1. AlB2-type HfB2 in P6/mmm: PET-OMat-S (machine-learned potential) volume 10 Å³ per atom; vs observed: volume = 9.90 Å³/atom (diffraction)
2. TiCu3 in Fm-3m: r2SCAN meta-GGA volume 13 Å³ per atom
3. CdZn3S2Se2 in Cm: r2SCAN meta-GGA volume 23 Å³ per atom
4. Li2AgAsS4 in I-42m: r2SCAN meta-GGA volume 21 Å³ per atom
5. Ti2V2GaS8 in Imm2: r2SCAN meta-GGA volume 19 Å³ per atom
6. Li8SO3 in Pm-3m: optB88-vdW volume 10 Å³ per atom
7. Ag5Sn in C2/m: TPSS volume 18 Å³ per atom
8. CaLa2Zn in P4mm: GGA-PBEsol volume 30 Å³ per atom
9. Sc5GeS5 in C2/m: r2SCAN meta-GGA volume 20 Å³ per atom
10. Si3GeS4Se4 in P1: r²SCAN+D3(BJ) volume 25 Å³ per atom
11. tetragonal zircon BiVO4 in I4_1/amd: MS1 volume 15 Å³ per atom; vs observed: volume = 14.63 Å³/atom (diffraction)
12. Ti4TaRu3Cu2 in R3m: PET-OMAD-S (machine-learned potential) volume 14 Å³ per atom
13. PtPd5As in P4/mmm: r2SCAN meta-GGA volume 16 Å³ per atom
14. AgAu3In4Sn4 in P-43m: r2SCAN meta-GGA volume 25 Å³ per atom
15. Ti5ZnSb2 in I4/mcm: r2SCAN meta-GGA volume 18 Å³ per atom
16. K2AuCoO4 in Amm2: r2SCAN meta-GGA volume 18 Å³ per atom
17. BaSrCaRuO6 in F-43m: HSEsol (remark: not the ground state) volume 14 Å³ per atom
18. MoNi2Al in P4/mmm: r2SCAN meta-GGA volume 12 Å³ per atom
19. Cu2HgGeSTe3 in Cm: GGA-PBEsol volume 26 Å³ per atom
20. Ba3Lu4O9 in R3: HSE06 hybrid DFT volume 16 Å³ per atom; vs observed: volume = 16.24 Å³/atom (diffraction)
21. Li2PbMnCl6 in R-3: PET-OMat-S (machine-learned potential) volume 25 Å³ per atom
22. ZrGeSi2O8 in Pm: rigid-ion Morse (force field) volume 10 Å³ per atom
23. LaLuW3O12 in Cc: GGA-PBEsol volume 14 Å³ per atom
24. BiGaO3 in Pmc2_1: GGA-PBEsol volume 13 Å³ per atom
25. PtCu2 in I4_1/amd: SevenNet-0 (machine-learned potential) volume 13 Å³ per atom
26. Rb2Ag2CdHgSe4 in C222: GGA-PBEsol volume 26 Å³ per atom
27. Mg3Y3Hg3Tl2In in Imm2: GGA-PBEsol volume 23 Å³ per atom
28. Ti3RhCo4Ir4 in P2/m: r2SCAN meta-GGA (remark: doubtful: two programs disagree under PBEsol) volume 13 Å³ per atom
29. Mg3CdHgSeTe4 in P1: r2SCAN meta-GGA volume 33 Å³ per atom
30. HfV2Ta6C6 in Immm: GGA-PBEsol volume 12 Å³ per atom
31. Zr2Ta3Fe in R-3m: BEEF-vdW volume 19 Å³ per atom
32. Ta2W2S3Se5 in Cm: r²SCAN+D3(BJ) volume 20 Å³ per atom